DFT results

## AgPO3 in R3m
DFT (LDA) results
theoretical E_gap: 1.1 eV

## perovskite ZnKF₃ in Pm3̄m, No. 221, [001] axis strained uniaxially by -1%
HSE06@PBE results
theoretical E_gap: 6.3 eV

## ordered PbZr₀.₅Hf₀.₅O₃ in P4mm, No. 99
DFT-PBEsol results
theoretical E_gap: 2.1 eV

## NbHfC₂ in Fd3̄m, No. 227
DFT (r2SCAN) results
theoretical E_gap: 0.0 eV

## wittichenite BiCu₃S₃, biaxially strained by -2.4% in the (100) plane
hybrid DFT (HSE06) results
theoretical E_gap: 1.3 eV
measured: unstrained BiCu3S3 (P212121): optical gap = 1.4 eV (direct forbidden Tauc fit, optical absorption)

## ordered W₀.₅Mo₀.₅SSe in Cm, No. 8
GW (G0W0 from PBE) results
theoretical E_gap: 1.1 eV
measured: W0.5Mo0.5SSe (alloy, P63/mmc): optical gap = 1.74 eV (nanostructure, UV-Vis absorbance)

## BaSrHfTiO6 in F-43m
HSEsol results
theoretical E_gap: 3.9 eV

## GaTlS₂ in P6̄m2, No. 187
hybrid DFT (HSE06) results
theoretical E_gap: 1.0 eV
measured: GaTlS2 (monoclinic layered, C2/c): band gap = 2.55 eV (10 K)

## Mo₂WS₄Se₂ in P3m1, No. 156, [11̄00] axis strained uniaxially by +2.25%
SCAN results
theoretical E_gap: 0.4 eV

## ScLaO₃ in C2/m, No. 12, biaxially strained by -1% in the (100) plane
DFT (r2SCAN) results
theoretical E_gap: 3.5 eV
measured: unstrained ScLaO3 (Pnma): band gap = 6.0 eV (onset of optical conductivity)

## 1T-PtS₂, biaxially strained by -2.4% in the (0001) plane
HSE06@PBE results
theoretical E_gap: 1.1 eV
measured: unstrained PtS2 (P-3m1): band gap = 0.95 eV (layer-type structure)

## cubic perovskite AlLaO₃, (111)-plane biaxial strain: +2.4%, cell clamped out of plane
HSE06@PBE results
theoretical E_gap: 5.0 eV
measured: unstrained AlLaO3 (perovskite): band gap = 5.6 eV (d-state bandgap)

## AuI, sheet
PBE0@PBE results
theoretical E_gap: 3.7 eV

## Ge₂Sb₂S₅, two-dimensional (2D) nanosheet
hybrid DFT (HSE06) results
theoretical E_gap: 1.0 eV

## MgGeN₂ in R3m, No. 160, (0001)-plane biaxial strain: +1.5%, cell clamped out of plane
revPBE+D3(BJ) results
theoretical E_gap: 0.2 eV
measured: MgGeN2 (Pna21): band gap = 4.28 eV (film, optical transmittance)

## ordered Ge₀.₅Si₂.₅N₄ in Pm, No. 6, (010)-plane biaxial strain: +2.4%, cell clamped out of plane
HSE06@PBE results
theoretical E_gap: 5.3 eV

## H₄NiO₂Cl₂ in C2/m, No. 12
rSCAN results
theoretical E_gap: 2.3 eV

## Zr₂BiKO₆ in C2/m, No. 12
DFT (LDA) results
theoretical E_gap: 2.9 eV

## Ni7Si4 in P-6m2, +1% biaxial strain in the (0001) plane, other dimensions held
DFT-PBEsol results
theoretical E_gap: 0.0 eV

## In₃P₂As in P3m1, No. 156, biaxially strained by +2% in the (0001) plane
DFT (LDA) results
remark: doubtful: the gap is so narrow that the bands may be crossed or inverted
theoretical E_gap: 0.1 eV

## GaY₃O₆ in Cmc2₁, No. 36, [001] axis strained uniaxially by +1%
PBE0@PBE results
theoretical E_gap: 6.3 eV
measured: unstrained GaY3O6 (Cmc21): band gap = 5.49 eV (powder, UV-visible absorption)

## AgCoMo₆ in Pm3̄, No. 200, (001)-plane biaxial strain: +1.6%, cell clamped out of plane
DFT-PBEsol results
theoretical E_gap: 0.0 eV

## SnSi₅Ge₆ in Cm, No. 8, [100] axis strained uniaxially by -2.4%
GFN1-xTB (tight binding) results
theoretical E_gap: 0.2 eV

## RuAgCo in Imm2, No. 44, at the lattice parameters of CoAgCu
DFT-PBEsol results
theoretical E_gap: 0.0 eV